Calculated properties

At the GGA-PBE level, the As(In)^{0} defect (site 2 of 2) in InGaAs2 (space group P3m1) (32-atom cell) shows a mean outward displacement of first-shell atoms from the defect site of -0.013 Å and a largest displacement of a host atom of 0.035 Å.

According to HSE06@PBE, the (110) zinc-blende AlP surface (space group F-43m) (7.8 Å film) has an E_vac − E_CBM of 4.1 eV.

As measured, SiO2 (P42/mnm) has an optical gap of 8.75 eV (single crystal, 290 K, optical absorption threshold). At the HSE06@PBE level, alpha-cristobalite SiO2 shows a calculated Eg^dir of 7.326 eV.

According to PET-OMat-S (machine-learned potential), CoAl (space group R-3m) has a cell volume per atom of 12 Å³/atom.

According to GGA-PBE, a film, in (110) orientation, of Ni (about 9 Å thick, with Co for the outermost Ni) has a mean distance to the closest neighbouring atom of 2.409 Å, a thickness excluding van der Waals radii of 7.256 Å and a distance from a substituted site to the nearest host atom in the film of 2.394 Å.

According to HSE06@PBE, a 2D form of PbI2 (space group Cmce) (4 layers) has a VBM depth below vacuum of 6.5 eV.

At the PET-OMat-S (machine-learned potential) level, the (11-20) surface of Sn2GeSeTe2 (space group P3m1) (4.3 Å film) shows a surface energy per unit area of 0.1 J m-2.

At the GGA-PBEsol level, zinc-blende SnC shows a largest normal-mode wavenumber at the simulation cell's Brillouin-zone center of 633.8 cm^-1.

According to GGA-PBE, RuPt (space group P4/mmm) has a N(E) within ~0.4 eV of EF of 1.323 states/eV per atom, a polarization-averaged intraband plasma energy of 8.908 eV, an ab-plane unscreened plasma frequency of 8.665 eV, a bare c-axis plasma frequency ωp,c of 9.376 eV, a directionally averaged resistivity–mean free path product of 3.751 10⁻¹⁶ Ω m² and a ρλ figure of merit for basal-plane transport of 3.952 10⁻¹⁶ Ω m².

According to r²SCAN, the (0001) surface of C40 VSi2 (space group P6422) (8.4 Å film) has a net magnetization of 0.3 μ_B/atom.

At the PET-MAD-S 1.6 (machine-learned potential) level, Hf3Zr2N5 (space group C2/m) shows a wavenumber of the lowest-lying optical phonon at the Brillouin zone centre (negative if imaginary) of 103.8 cm^-1.

At the PBE+D3 level, the (100) surface of Mg3Zn2O5 (space group C2/m) (13.1 Å film) shows a vacuum work function of 5.3 eV.

At the LDA level, the (100) PdNiGe2 surface (space group Pmn21) (3.5 Å film) (remark: doubtful: it includes the strain energy of another functional's geometry) shows a surface energy per unit area of 1.4 J m-2.

According to GGA-PBE, the (010) surface of Ta2Mo3 (space group Fmmm) (6.9 Å film) has a surface energy per unit area of 2.7 J m-2.

According to r²SCAN, a 2D form of TaVO5 (space group P21/m) (2 layers) has a calculated bandgap of 2.1 eV.

According to GGA-PBE, the (11-20) BaCu2Ga surface (space group R-3m) (6.5 Å film) has a N(E) within ~0.2 eV of EF of 0.764 states/eV per atom.

At the r²SCAN level, the Ge(As) defect in a sheet of TaAsBr (25% Ge) (remark: doubtful) shows a vacuum work function of 3.6 eV.

According to HSE06@PBE, GeSi5N8 (space group I-4) has a calculated widest gap in the density of states around EF of 5.258 eV and a calculated energy gap between occupied and unoccupied states of 5.258 eV.

At the GGA-PBEsol level, MgCaO2 (space group R-3m) shows a calculated bandgap of 4.4 eV.

At the GGA-PBEsol level, HfZrAl6 (space group I4mm) shows a N(E) within ~0.2 eV of EF of 0.282 states/eV per atom.

According to MACE-MPA-0+D3(BJ) (machine-learned potential), Zn2GaIn3O8 (space group R-3m) has a polycrystalline shear modulus in the Voigt-Reuss-Hill approximation of 60.07 GPa, an E_VRH of 158.7 GPa, a c11 of 231.7 GPa, a c12 of 107.6 GPa, a c13 of 99.39 GPa and a c33 of 252.3 GPa.

According to PW91, BeHg2Zn (space group P21) (remark: doubtful: it includes the strain energy of another functional's geometry) has a formation enthalpy of 0.3 eV per atom.

At the GGA-PBEsol level, HfTiVN3 (space group P-3m1) shows a N(E) within ~0.4 eV of EF of 0.518 states/eV per atom.

According to GGA-PBE, a film, in (010) orientation, of BaScGeSi (about 8 Å thick (on the ordered crystal's own axes), with Pb for the outermost Ge) has a mean distance to the closest neighbouring atom of 2.791 Å, a thickness excluding van der Waals radii of 7.229 Å and a distance from a substituted site to the nearest host atom in the film of 2.732 Å.

According to GGA-PBEsol, Mg4ZnO5 (space group Immm) has a wavenumber of the lowest-lying optical phonon at the Brillouin zone centre (negative if imaginary) of 136.7 cm^-1.

In the lab, FeB (Pnma) shows a work function of 3.6 eV. According to GGA-PBEsol, the (001) FeB surface (space group Pnma) (7.9 Å film) has a vacuum work function of 4.9 eV.

At the LDA level, Ni2Ge (space group P63/mmc) shows a N(E) within ~0.2 eV of EF of 0.599 states/eV per atom.

At the r²SCAN level, Pb2HfZrO6 (space group Imm2) shows a cell volume per atom of 14 Å³/atom.

At the GGA-PBE level, Zr2FeB2 (space group P4/mbm) shows a lattice parameter a of 6.072 Å and a c-axis lattice parameter of 3.444 Å.

At the GGA-PBEsol level, the (001) surface of monoclinic AlNbO4 (space group C2/m) (18.5 Å film) shows a mean distance to the closest neighbouring atom of 1.864 Å, a slab thickness between the outermost nuclei of 16.93 Å and a shortest nearest-neighbor distance of 1.790 Å.

At the r²SCAN level, Li2TaNbO6 (space group R3) shows a largest normal-mode wavenumber at the simulation cell's Brillouin-zone center of 902.4 cm^-1 and an enthalpy of mixing ΔH_mix from the R3c end members LiNbO3 and LiTaO3 of 1.972 meV per atom.

According to r2SCAN+rVV10, the V(C)^{0} defect (site 2 of 2) in Si3C2 (space group R-3m) (40-atom cell) has a N(E) within ~0.4 eV of EF of 0.189 states/eV per atom.